1. LaAu2Al2 (P4/nmm): DFT-r2SCAN formation energy from the elements -0.83 eV per atom
2. LuAuCd (P$\bar{6}$2m): DFT-r2SCAN formation energy from the elements -0.67 eV per atom
3. Cr5Si3 (I4/mcm), no spin: DFT-r2SCAN volume 11.5 Å3/atom [experimental value: Cr5Si3 (I4/mcm): volume 12.18 Å³/atom (diffraction)]
4. Au2BiI (P3m1): DFT-r2SCAN mass per unit volume 9.69 g/cm^3, formation energy ΔE$_{cp}$ relative to the most competing phases 207 meV atom⁻¹, atomisation energy per atom 2.57 eV per atom, N(E$_F$) 0.60 per eV per atom
5. NaBeN (Pnma): G0W0@r²SCAN calculated difference between the direct and fundamental G0W0 band gaps without excitonic effects 0.15 eV
6. Ni$_6$Ge$_2$Si (P$\bar{6}$2m), spin polarization neglected: DFT-r2SCAN volume 11.5 Å3/atom
7. MnSe (P4/nmm): r²SCAN+rVV10 maximum local moment m$_{max}$ 4.09 Bohr magnetons, magnetic polarization J 0.00 T, energy of the lowest non-ferromagnetic order relative to the ferromagnetic state -348 meV per magnetic atom
8. V$_2$CoRu (Fm$\bar{3}$m): DFT (LDA) maximum local moment m$_{max}$ 1.09 Bohr magnetons, magnetic polarization J 0.51 T, magnitude of the spin polarization at the Fermi level 28 %, energy of the lowest non-ferromagnetic order relative to the ferromagnetic state 20 meV per magnetic atom
9. CoTeO$_4$ (P2$_1$/c): r²SCAN+U+rVV10 volume 11.1 Å3/atom
10. Be2C (Fm-3m): DFT-PBE shear modulus G 230 GPa, tensile modulus 501 GPa [experimental value: Young's modulus 313.81 GPa (293 K)]
11. MnHf(BO3)2 (R-3): r²SCAN+U calculated E$_g$ 4.36 eV
12. CdZn3Te4 (P-43m): DFT-HSE06 magnetic moment per atom 0.00 μB per atom
13. KCuMnF$_6$ (I$\bar{4}$m2): a test of r²SCAN's magnetic order (no splitting calculated) HSE06-calculated average altermagnetic (AM) splitting of opposite-spin bands 0.000 eV
14. Sr$_2$OI$_2$ (Ibam): DFT-PBE mass per unit volume 4.49 g/cm^3, formation energy ΔE$_{cp}$ relative to the most competing phases -24 meV atom⁻¹, atomisation energy per atom 3.95 eV per atom
15. ScMnRh$_4$Sb$_2$ (R$\bar{3}$m): DFT-r2SCAN mass per unit volume 9.76 g/cm^3, atomisation energy per atom 4.91 eV per atom, N(E$_F$) 0.54 per eV per atom
16. RaPtO$_3$ (P6$_3$mc): vdW-DF3-opt2 volume 16.2 Å3/atom